Computed values

| crystal | symmetry | system | method | remark | result | experiment |
|---|---|---|---|---|---|---|
| c-hafnium dioxide | - | - | GW (G₀W₀@PBE) | - | computed electronic band gap 5.3 eV | HfO2 (monoclinic, P21/c): band gap 5.7 eV |
| NbTaO₄ | Cmmm | under 12 GPa | AM05 | - | computed electronic band gap 0.0 eV | - |
| willemite-II trisilicon tetranitride | - | under 12 GPa | WC | - | lowest zone-centre optic mode frequency (negative when imaginary) 267.3 cm⁻¹ | - |
| Si₂CGe | P4̄m2 | ε_[110] = -1%, uniaxial | GFN1-xTB (tight binding) | - | strain energy per atom 0.706 meV atom⁻¹; tension-positive uniaxial stress -1.285 GPa | - |
| zirconium titanate (ZrTiO₄) | Cmmm | (001) in-plane biaxial strain of +2%, no out-of-plane cell relaxation | HSE06 | - | computed minimum direct band gap 3.691 eV | unstrained ZrTiO4 (alloy, Pbcn): band gap 3.65 eV (diffuse reflectance at room temperature) |
| PdCoNi₂ | P6̄m2 | - | PBE | - | ΔEf 0.1 eV atom⁻¹ | - |
| yttrium orthoscandate (YScO₃) | R3̄c | - | PBE | doubtful: it includes the strain energy of another functional's geometry | ΔEf -3.5 eV atom⁻¹ | - |
| ZnSiO3 | Imm2 | - | PBEsol | - | computed minimum direct band gap 2.506 eV | - |
| FeCdNaF₆ | P321 | - | r²SCAN | - | magnetic moment 0.6 μB per atom | - |
| Cd₂Sb₂Te₅ | P3̄m1 | ε_[112̄0] = +0.75%, uniaxial | PBE+D3(BJ) | - | lattice parameter a 4.280 Å; density 6.946 g/cm3; mean NN distance 2.994 Å; smallest first-neighbour distance of cadmium 2.991 Å; longest Cd bond length in the first coordination shell 3.015 Å | - |
| ZnCdTe₂ | P3m1 | biaxially strained by +0.8% in the (0001) plane | PBEsol | - | electron effective mass 0.07 mₑ | - |
| NbTi₅N₆ | P3̄m1 | - | r²SCAN | - | ΔEf -1.8 eV atom⁻¹ | - |
| scandium orthotantalate (ScTaO₄) | P4̄m2 | in the LuTaO₄ lattice | PBEsol | - | mean NN distance 2.025 Å; Sc-site bond length averaged over the 4 nearest neighbours 2.065 Å | - |
| Al₂PSb | R3m | - | PBEsol | without LO-TO splitting | top zone-centre optical mode 414 cm⁻¹ | - |
| Pd₃Pt₃Fe₂ | P4mm | - | PBEsol | - | density 14.90 g/cm3; mean NN distance 2.708 Å; lattice parameter a 3.842 Å; length of lattice vector c 7.671 Å; Pd-site bond length averaged over the 12 nearest neighbours 2.713 Å | - |
| Ge2CO6 | C222 | at 7.5 GPa | AM05 | - | electron effective mass 0.50 mₑ | - |
| Mo₂W₂Nb | Fmmm | (100) in-plane biaxial strain of +2%, no out-of-plane cell relaxation | PET-MAD-S 1.6 (machine-learned potential) | - | strain energy per atom 17.45 meV atom⁻¹; direction-averaged in-plane stress σip (positive for tension) 8.491 GPa | - |
| silver(I) perrhenate (AgReO₄) | I4₁/a | - | PBE | - | ΔEf -1.3 eV atom⁻¹ | formation enthalpy -1.271 eV/atom (evaluated thermochemical data) |
| VFeBa₂O₆ | Pmm2 | - | PBEsol | - | magnetic moment 0.4 μB per atom | - |
| AuCu3-type Pd₃Sc | - | - | PBEsol | - | DOS near EF (about ±0.2 eV) 0.666 states/eV per atom; mean magnitude of the group velocity on the Fermi surface 3.647 10⁵ m/s | - |
| AlLa₃ | Pm3̄m | - | LDA | - | DOS near EF (about ±0.2 eV) 1.193 states/eV per atom; mean magnitude of the group velocity on the Fermi surface 3.707 10⁵ m/s; GH 22.32 GPa; E_Hill 57.47 GPa; C11 66.00 GPa; C12 34.56 GPa | - |
| GaCuK₂H₆ | Fm3̄m | under 3 GPa | PET-OMat-S (machine-learned potential) | - | average volume per atom 11 Å³ per atom | - |
| hafnium silicon selenide (HfSiSe) | P4/nmm | biaxially strained by -1% in the (001) plane | PBEsol | - | εzz (z normal to the (001) plane) 1.013 % | - |
| GeSi2N4 | P21/m | at 15 GPa | HSE06@PBE | - | computed minimum direct band gap 5.962 eV | - |
| Ti₅HfN₆ | P6̄m2 | - | optB88-vdW | - | DOS near EF (about ±0.4 eV) 0.368 states/eV per atom | - |
| Ag3Cu2NiSn2 | Pmm2 | -0.75% biaxial strain in the (001) plane | r²SCAN+rVV10 | - | computed electronic band gap 0.0 eV | - |
| Cr₂TiGe₆ | C222 | biaxially strained by -4.5% in the (001) plane | BLYP | doubtful | DOS near EF (about ±0.2 eV) 0.352 states/eV per atom; spin polarization near the Fermi level -34.15 % | - |
| rock-salt rubidium hydride | Fm3̄m | biaxially strained by -3% in the (001) plane | PBEsol | - | average volume per atom 24 Å³ per atom | unstrained RbH (Fm-3m): volume 27.35 Å³/atom (298 K, diffraction) |
| ZnPdPtCo | Pmm2 | biaxially strained by -1% in the (100) plane | PBE | - | average volume per atom 14 Å³ per atom | - |
| boron nitride (BN) | Fmm2 | ε_[100] = -2.4%, uniaxial | rev-vdW-DF2 | - | computed minimum direct band gap 4.561 eV | BN (hexagonal (h-BN), P63/mmc): smallest direct gap 6.45 eV (film, doped, 300 K, photocurrent excitation spectroscopy) |
| RuNbTiHfN₄ | P2/m | - | PET-OMat-S (machine-learned potential) | without LO-TO splitting | top zone-centre optical mode 602 cm⁻¹ | - |
| TiZrSiGe | Pmm2 | - | SevenNet-0 (machine-learned potential) | - | lowest zone-centre optic mode frequency (negative when imaginary) 55.99 cm⁻¹ | - |